Simulation summary

crystal, symmetry, case, method, remark, result, observed
Al2Cu, I4/mmm, uniaxial strain ε = -1% along [100], GGA-PBEsol, -, "density of states within about 0.2 eV of the Fermi level 0.363 states/eV per atom; uniaxial stress, positive in tension -1.463 GPa", -
NiSi2, Fm-3m, +3% biaxial strain in the (001) plane, WC, -, density of states within about 0.2 eV of the Fermi level 0.305 states/eV per atom; mean Fermi velocity 6.757 10⁵ m/s, -
FeI2, -, "ultrathin sheet, ε_biax = -1.2% in plane", PW91, -, "density of states within about 0.2 eV of the Fermi level 1.030 states/eV per atom; spin polarisation near the Fermi level -99.47 %; largest spin moment on one atom 3.299 μB; energy relative to the unstrained cell 2.139 meV/atom; mean in-plane stress, positive in tension -0.542 N/m", -
CaNi2Ge2, I4/mmm, -, GGA-PBE, -, density of states within about 0.2 eV of the Fermi level 0.613 states/eV per atom, -
Pt2Ge, P6_3/mmc, -, revPBE, -, density of states within about 0.2 eV of the Fermi level 0.526 states/eV per atom, -
CuZnCl4, P-4m2, (001) plane strained biaxially by -2.25%, PBE+D3, -, density of states within about 0.2 eV of the Fermi level 0.401 states/eV per atom; spin polarisation near the Fermi level -90.47 %; largest spin moment on one atom 0.484 μB, -
CaHfPd4P4, C2/m, -, revTPSS, -, density of states within about 0.2 eV of the Fermi level 0.290 states/eV per atom, -
rutile CrO2, P4_2/mnm, "+1.5% [001] uniaxial strain, lateral dimensions fixed", GGA-PBEsol, -, "density of states within about 0.2 eV of the Fermi level 0.246 states/eV per atom; spin polarisation near the Fermi level 100 %; largest spin moment on one atom 1.732 μB; energy relative to the unstrained cell 2.997 meV/atom; uniaxial stress, positive in tension 7.180 GPa", -
VPtSSe3, P3m1, -, RPBE, -, density of states within about 0.2 eV of the Fermi level 0.462 states/eV per atom; spin polarisation near the Fermi level 76.18 %; largest spin moment on one atom 1.425 μB, -
Mn2PAs, Pmn2_1, -, GGA-PBEsol, "doubtful: the average over energy may be far from the value at the Fermi level itself, and can even change the other way", density of states within about 0.2 eV of the Fermi level 0.537 states/eV per atom, -
VOs2Al, Fm-3m, -, DFT-LDA, -, density of states within about 0.2 eV of the Fermi level 0.291 states/eV per atom; mean Fermi velocity 3.577 10⁵ m/s, -
CrWN2, Pmm2, "+2% [010] uniaxial strain, lateral dimensions fixed", GGA-PBEsol, -, "density of states within about 0.2 eV of the Fermi level 0.643 states/eV per atom; mean Fermi velocity 3.321 10⁵ m/s; energy relative to the unstrained cell 7.577 meV/atom; uniaxial stress, positive in tension 13.26 GPa", -
KTi2TaO6, P4mm, -, RPBE, not the ground state, density of states within about 0.2 eV of the Fermi level 0.239 states/eV per atom; spin polarisation near the Fermi level 64.65 %; largest spin moment on one atom 1.048 μB, -
CsCu4S3, P4/mmm, on the lattice of RbCu4S3, GGA-PBE, -, density of states within about 0.2 eV of the Fermi level 0.504 states/eV per atom, -
La2FeScO6, R-3, uniaxial strain ε = -1.5% along [0001], GGA-PBE, "doubtful: the run may have ended in a false, metastable or unconverged electronic or spin state", "density of states within about 0.2 eV of the Fermi level 0.537 states/eV per atom; spin polarisation near the Fermi level -100 %; largest spin moment on one atom 0.925 μB; energy relative to the unstrained cell 1.802 meV/atom; uniaxial stress, positive in tension -2.955 GPa", -
MnGaAlS4, -, ultrathin sheet, GGA-PBEsol, -, density of states within about 0.2 eV of the Fermi level 0.261 states/eV per atom; spin polarisation near the Fermi level 17.64 %; largest spin moment on one atom 3.845 μB, -
Sc2Tl, P6_3/mmc, -, SCAN, -, density of states within about 0.2 eV of the Fermi level 1.307 states/eV per atom, -
NbSn2S3Se3, P3m1, under 0.5 GPa pressure, GGA-PBE, -, density of states within about 0.2 eV of the Fermi level 0.263 states/eV per atom, -
ZrWSi2, Pmmm, under 6 GPa pressure, DFT-LDA, -, density of states within about 0.2 eV of the Fermi level 0.546 states/eV per atom; mean Fermi velocity 5.532 10⁵ m/s, -
Y2Co2O3S3, P-4m2, -, GGA-PBEsol, -, density of states within about 0.2 eV of the Fermi level 0.637 states/eV per atom; spin polarisation near the Fermi level -34.00 %; largest spin moment on one atom 0.502 μB, -
BiVO4, Cmmm, -, GGA-PBEsol, doubtful, density of states within about 0.2 eV of the Fermi level 0.085 states/eV per atom, -
SnGe2, C2/m, (001) plane strained biaxially by +1%, GGA-PBEsol, -, "density of states within about 0.2 eV of the Fermi level 0.055 states/eV per atom; energy relative to the unstrained cell 1.640 meV/atom; mean in-plane stress, positive in tension 1.040 GPa", -
TaNbAsP, Imm2, (010) plane strained biaxially by -3.6%, SCAN, -, "density of states within about 0.2 eV of the Fermi level 0.142 states/eV per atom; energy relative to the unstrained cell 40.12 meV/atom; mean in-plane stress, positive in tension -11.18 GPa", -
LaTiO2Se, P4/mmm, on the lattice of LaTiO2S, r2SCAN+rVV10, -, density of states within about 0.2 eV of the Fermi level 0.345 states/eV per atom, -
Pt, Im-3m, -, AM05, -, density of states within about 0.2 eV of the Fermi level 0.958 states/eV per atom; mean Fermi velocity 6.803 10⁵ m/s; energy relative to the fcc structure 123.7 meV/atom, -
fcc Au, -, -, r²SCAN, -, density of states within about 0.2 eV of the Fermi level 0.271 states/eV per atom; mean Fermi velocity 14.23 10⁵ m/s; shear modulus (Hill average) 19.10 GPa; Young's modulus (Hill average) 55.06 GPa; elastic constant C11 171.5 GPa; elastic constant C12 148.8 GPa, "shear modulus 28.5 GPa (polycrystal, hard-drawn), Young's modulus 80 GPa (fcc, 298 K), C11 186 GPa (single crystal, 298 K, adiabatic), C12 166 GPa (single crystal)"
HFeSe2, Pnnm, -, DFT-LDA, -, density of states within about 0.2 eV of the Fermi level 0.598 states/eV per atom; spin polarisation near the Fermi level 8.60 %; largest spin moment on one atom 0.552 μB, -
MnP-type PtGe, -, -, GGA-PBE, -, density of states within about 0.2 eV of the Fermi level 0.255 states/eV per atom, -
Sn7C, P-43m, "(001) biaxial strain, ε_∥ = -4.5%, ε_⊥ = 0", GGA-PBE, -, "density of states within about 0.2 eV of the Fermi level 0.304 states/eV per atom; energy relative to the unstrained cell 41.65 meV/atom; mean in-plane stress, positive in tension -5.391 GPa", -
RuO2, P4_2/mnm, (001) plane strained biaxially by -1.2%, GGA-PBEsol, -, "density of states within about 0.2 eV of the Fermi level 0.533 states/eV per atom; energy relative to the unstrained cell 4.106 meV/atom; mean in-plane stress, positive in tension -5.315 GPa", -
NbMoN2, P-3m1, +1% biaxial strain in the (0001) plane, AM05, -, "density of states within about 0.2 eV of the Fermi level 0.388 states/eV per atom; mean Fermi velocity 6.018 10⁵ m/s; energy relative to the unstrained cell 4.664 meV/atom; mean in-plane stress, positive in tension 6.901 GPa", -
bunsenite (NiO), -, -, GGA-PBEsol, doubtful, density of states within about 0.2 eV of the Fermi level 0.908 states/eV per atom; mean Fermi velocity 4.219 10⁵ m/s; shear modulus (Hill average) 50.99 GPa; Young's modulus (Hill average) 142.7 GPa; elastic constant C11 337.6 GPa; elastic constant C12 184.8 GPa, "shear modulus 84 GPa (298 K, fully dense), Young's modulus 231.9 GPa (single crystal, 298 K), C11 271 GPa (298 K, ultrasonic), C12 125 GPa (NaCl-type, 296 K)"